Formula	Space group	System	Theory	Remark	Result	lab value
LiInCl2	R-3m	at 9 GPa	revPBE+D3	-	calculated VBM–CBM gap 0.66 eV	-
2H-AuAlO2	P63/mmc	+0.5% biaxial strain in the (0001) plane	GLLB-SC	-	calculated lowest direct bandgap 2.837 eV	-
LaPt	Cmcm	on the lattice of LaAu	WC	-	near-Fermi-level density of states (DOS, window half-width ≈ 0.2 eV) 0.756 states/eV per atom; Fermi velocity averaged over the Fermi surface 5.293 10⁵ m/s	-
cubic NbRbO$_3$	-	-	PBEsol	-	isotropic shear modulus μ (Hill approximation) 123.4 GPa; Young's modulus (Voigt–Reuss–Hill average) 303.7 GPa; second-order elastic constant C$_{11}$ 397.0 GPa; second-order elastic constant C$_{12}$ 83.55 GPa; second-order elastic constant C$_{44}$ 105.1 GPa	-
GaAlLa$_2$S$_6$	#123	-	LDA	doubtful	near-Fermi-level density of states (DOS, window half-width ≈ 0.2 eV) 0.187 states/eV per atom	-
Ga$_2$B$_2$AsPSb$_2$	#6	-	PBE0	-	calculated lowest direct bandgap 0.969 eV	-
cubic perovskite TiSrO$_3$	-	-	PBE	doubtful	directional harmonic mean hole mass ⟨1/m$_h$*⟩⁻¹ 1.121 mₑ	-
Pb$_4$SSe$_2$Te	#6	-	rev-vdW-DF2	-	average Pb-site bond length (3 nearest neighbors) 3.020 Å	-
ZnMgO$_2$	#123	-3% biaxial strain in the (001) plane	LDA+U	-	lowest zone-centre optic mode frequency (negative when imaginary) 191.6 cm⁻¹	-
PbSiC2	R3m	-	LAK	-	atomic volume 14.6 Å3/atom	-
TiHfC	#160	+1.5% biaxial strain in the (10-10) plane	PBEsol	-	atomic volume 14.7 Å3/atom	-
BeTiCTe	R3m	-	LDA	doubtful: it includes the strain energy of another functional's geometry	formation energy per atom 0.29 eV/atom	-
Cr$_2$OSBr$_2$	#25	-	PBE	doubtful: it includes the strain energy of another functional's geometry	formation energy per atom -1.07 eV/atom	-
YHg	Pm-3m	-	PBE	-	near-Fermi-level density of states (DOS, window half-width ≈ 0.2 eV) 1.046 states/eV per atom; Fermi velocity averaged over the Fermi surface 3.637 10⁵ m/s	-
fct PtFe	-	-	PBEsol	-	B$_0$ 234 GPa	PtFe (L1_0 tetragonal, P4/mmm): bulk modulus 231 GPa (300 K, high-pressure synchrotron powder XRD)
TeSe$_5$	#5	-	HSE06@PBE	-	calculated VBM–CBM gap 0.76 eV	-